Within SCAN, tetragonal strontium tungsten oxide (-4.5% (001) biaxial strain) is found to have a harmonic mean of the directional hole effective masses of 2.177 m₀, an E$_{strain}$ of 34.07 meV per atom and a half-trace of the in-plane stress tensor (compression negative) of -8.574 GPa.
CsMn$_2$P$_2$ [I4/mmm, #139] was studied in PET-OMat-S (machine-learned potential), where its lowest optical phonon frequency at Γ (imaginary shown as negative) equals 65.18 1/cm.
BaCa$_2$F$_6$ [P$\bar{3}$m1, #164] (+0.8% (0001) biaxial strain) was studied in PET-OMAD-S+D3(BJ) (machine-learned potential), where its average volume per atom equals 15.1 Å^3/atom.
Within PBE+U, TiMn$_4$Fe$_3$O$_{12}$ [Im$\bar{3}$, #204] is found to have a lattice constant a of 7.435 Å.
2H-molybdenum(IV) telluride [P6$_3$/mmc, #194] (uniaxially strained by +2% along [11$\bar{2}$0], zero transverse strain) was studied in HSE06@PBE, where its calculated direct band gap equals 1.314 eV. Experimentally, unstrained MoTe2 (P63/mmc) has a smallest direct gap of 1.03 eV (room-temperature photoluminescence).
Within PET-OMat-S (machine-learned potential), GaInAsSb [Pmm2, #25] is found to have an average volume per atom of 29.9 Å^3/atom.
Ni$_5$Te$_8$ [P$\bar{3}$m1, #164] (in the Cr$_5$Te$_8$ lattice) was studied in PBE, where its mean nearest-neighbour (NN) spacing equals 2.597 Å and its average first-shell bond length around the Ni site equals 2.710 Å.
Within HSE06@PBE, CaIn$_2$P$_2$ [P6$_3$/mmc, #194] (in the SrIn$_2$P$_2$ lattice) is found to have a calculated E$_{gap}$ of 0.99 eV.
Within r²SCAN, a sheet of PbAsSe is found to have an electron affinity (EA) of 5.01 eV.
AgInAsCl [P3m1, #156] (-1% (0001) biaxial strain) was studied in PBEsol, where its average volume per atom equals 27.0 Å^3/atom.
Within PET-OMAD-S (machine-learned potential), Mg$_3$Na$_2$P$_2$S [P4/mmm, #123] is found to have a bulk modulus B$_0$ of 52 GPa.
BaSrNiF6 [Aea2] was studied in r²SCAN, where its magnetization M equals 0.22 μB/atom.
anatase-type tin(IV) oxide (-1.2% (001) biaxial strain) was studied in PBEsol, where its static ε$_r$ equals 9.5. When unstrained SnO2 (P42/mnm) is measured, the static permittivity is 9 (ceramic).
Within PBE, HfCrO5 [Pm] (remark: doubtful) is found to have a calculated density of 5.837 g/cm3, a mean nearest-neighbour (NN) spacing of 1.807 Å, a lattice constant a of 3.951 Å, a b of 3.607 Å, a cell parameter along the c axis of 6.269 Å and an interaxial angle β in the conventional cell of 98.51 °.
Within SevenNet-l3i5 (machine-learned potential), PdNiGe$_2$ [P2$_1$/m, #11] is found to have a lowest optical phonon frequency at Γ (imaginary shown as negative) of 75.29 1/cm.
magnesium metastannate [C2/m, #12] was studied in MACE-MPA-0 (machine-learned potential), where its average volume per atom equals 12.3 Å^3/atom.